Q: What does r²SCAN give for Ti3MoAl2 in P-3m1?
A: The volume is 15.9 Å³/atom.

Q: What does r2SCAN+rVV10 give for AcN in P63mc?
A: The volume is 24.6 Å³/atom.

Q: What does r2SCAN+rVV10 give for CuMg2InS4 in I-42m?
A: The volume is 21.7 Å³/atom.

Q: What does r²SCAN give for Ti3SiC in Cmcm?
A: The volume is 13.5 Å³/atom.

Q: What does r²SCAN give for Ca2Cu7Al3 in P2/m?
A: The volume is 15.7 Å³/atom.

Task: estimate the r2SCAN+U result for Sr2MnMoO6 in P21/c.
Answer: volume 12.8 Å³/atom
In experiments on it, the volume is 12.81 Å³/atom (diffraction).

Q: What does r²SCAN give for Heusler Pd2HfAl?
A: The volume is 16.2 Å³/atom.

Task: estimate the r²SCAN result for Cu2TcI6 in P2_1/c.
Answer: volume 32.1 Å³/atom